DFT results

Crystal  Symmetry  System  Functional  Remark  Computed E_gap [eV]  measured
Co7Ni2  P-31m, No. 162  -  r2SCAN  -  0.00  -
KLiAuAs  R3m, No. 160  -  LDA  -  0.00  -
NaZnF3  R3c, No. 161  -  vdW-DF3-opt2  -  3.81  -
CoPtFe5  R3m, No. 160  -  r2SCAN  -  0.00  -
PbBr2  Pnma, No. 62  on the lattice of PbCl2  DD-RSH-CAM  -  4.15  -
half-Heusler TiNiGe  -  -  HSEsol  -  0.88  -
BaPd2Ga  R-3m, No. 166  -1.5% biaxial strain in the (0001) plane  PBEsol  -  0.00  -
moschelite (HgI)  I4/mmm, No. 139  at 0.5 GPa  LDA  -  1.22  HgI (I4/mmm): band gap 2.37 eV (at 300 K, by optical absorption, on a single crystal)
Co2ZrSi2  I4/mmm  +3% biaxial strain in the (100) plane, other dimensions held  HSE06  -  0.00  -
Na2YAsO4  P2/m  -  HSE06  -  2.38  -
Sc6WO12  R-3, No. 148  at 3 GPa  M11  -  10.18  -
Pb2SeS  P-4m2  -  r2SCAN  -  0.60  PbS0.5Se0.5 (alloy, Fm-3m): band gap 0.33 eV (300 K)
ordered SnTe0.25S1.75  P3m1, No. 156  +3% biaxial strain in the (0001) plane  GW (G₀W₀@r²SCAN)  -  1.65  -
CoNi3Al4  Pmmm, No. 47  +1% biaxial strain in the (100) plane  PBEsol  -  0.00  -
Ba4Zr3S10  I4/mmm, No. 139  -3% uniaxial strain along [110]  TM  -  0.51  -
LiS8  Cm, No. 8  -  HSE06  -  0.00  -
Mo8Cr  I4/mmm, No. 139  -  HSE06  -  0.00  -
InBiTa2O8  I-4, No. 82  on the lattice of InBiV2O8  r2SCAN  -  2.35  -
ordered Hg0.5Mg0.5S0.25Se0.75  P3m1, No. 156  -  LDA  -  0.37  -
MnPt7  I4/mmm, No. 139  -  PBEsol+DMFT  -  0.00  -
cubic perovskite SrFeO3  Pm-3m  -  BEEF-vdW  -  0.00  SrFeO3 (Pm-3m): band gap 0.0 eV (film, ellipsometry)
Yb4Sb2O  I4/mmm, No. 139  on the lattice of Eu4Sb2O  HSEsol  4f levels left out  1.16  -
ZnSnN2  Pna2_1, No. 33  on the lattice of ZnGeN2  HSE06@PBE  -  1.94  -
B2 NiMn  Pm-3m, No. 221  -1% uniaxial strain along [001]  WC  -  0.00  unstrained NiMn (L1_0, P4/mmm): band gap 0 eV (a metal, no gap)